* Ca₂CdO₃ in No. 71: r2SCAN+D3(BJ)-ATM volume per atom 14.2 Å^3/atom
* Al₂AsSb in No. 31, at p = 3 GPa: r²SCAN volume per atom 24.9 Å^3/atom
* ScZrRuCo in No. 216: LDA volume per atom 15.3 Å^3/atom
* Hf₅Cd in No. 123: PET-OMat-S (machine-learned potential) volume per atom 22.2 Å^3/atom
* SnGe₂Pb₅ in No. 160: PBEsol volume per atom 35.5 Å^3/atom
* Au₂ZnSiS₂Te₂ in No. 5: B3LYP volume per atom 28.6 Å^3/atom
* copper selenophosphate in No. 215: r²SCAN volume per atom 20.5 Å^3/atom; vs lab value: Cu3PSe4 (Pmn21): volume = 20.45 Å³/atom (diffraction)
* MgSc₂SiN₄ in No. 121: LDA volume per atom 12.2 Å^3/atom